compound  space group  system  method  remark  result  measured
InLiCs2Cl6  P4/mmm  +3.6% strain along [110], no Poisson relaxation  HSE06@PBE  -  calculated direct band gap 2.473 eV  -
GaAl2As3  Imm2  -3.6% uniaxial strain along [100]  GGA-PBEsol  -  a 3.881 Å; lattice constant b 12.08 Å; c-axis lattice parameter 5.775 Å; density 4.275 g/cm^3; average nearest-neighbor distance 2.437 Å; shortest Ga nearest-neighbour distance 2.441 Å  -
CsGeI2Br  P4/mmm  -  SCAN  -  calculated band-gap energy 0.5 eV  -
HfTiCN  P4/mmm  uniaxial strain ∥ [001]: -0.8%  PET-OMAD-S (machine-learned potential)  -  lowest zone-center optical phonon frequency (negative if imaginary) 224.3 cm-1  -
NbScCa2O6  Pmm2  -  GGA-PBEsol  -  atomic volume 13 Å^3/atom  -
Cd2SnMgS4  C2/m  at a pressure of 12 GPa  LDA  -  atomic volume 18 Å^3/atom  -
MnGaSr2O5F  Pmmm  under +4.5% shear between [100] and [001]  GGA-PBEsol  not the ground state  average nearest-neighbor distance 2.036 Å; shortest Sr nearest-neighbour distance 2.572 Å; longest Sr–X distance (X = first-shell neighbor) 2.845 Å  -
Ni6CoPd  R-3m  -  SevenNet-l3i5 (machine-learned potential)  -  atomic volume 11 Å^3/atom  -
trinickel aluminide  Fm-3m  lattice parameters set to Ni3Sn values  GGA-PBE  doubtful  N(E) within ~0.2 eV of EF 0.927 states/eV per atom  -
cinnabar cadmium telluride  P3_121  -  Stillinger-Weber (force field)  -  atomic volume 32 Å^3/atom  CdTe (F-43m): volume = 34.01 Å³/atom (diffraction)
V3InO6  R3  -  PW91  doubtful: it includes the strain energy of another functional's geometry  ΔEf -1.9 eV atom⁻¹  -
MgGePAs  R3m  -  GGA-PBEsol  -  N(E) within ~0.2 eV of EF 0.355 states/eV per atom; mean magnitude of the group velocity on the Fermi surface 3.327 10⁵ m/s  -
SnZn4Se5  R-3m  -  r²SCAN  doubtful: it includes the strain energy of another functional's geometry  ΔEf -0.5 eV atom⁻¹  -
cobalt monosulfide  P6_3/mmc  at a pressure of 2 GPa  GGA-PBEsol  -  atomic volume 12 Å^3/atom  CoS (P63/mmc) at ambient pressure: volume = 12.66 Å³/atom (diffraction)
Ge4SSe3  Pm  uniaxial strain ∥ [001]: +0.5%  GLLB-SC  -  average electron effective mass 0.27 mₑ  -
CaMoO2S  P4/mmm  -  GGA-PBEsol  -  atomic volume 15 Å^3/atom  -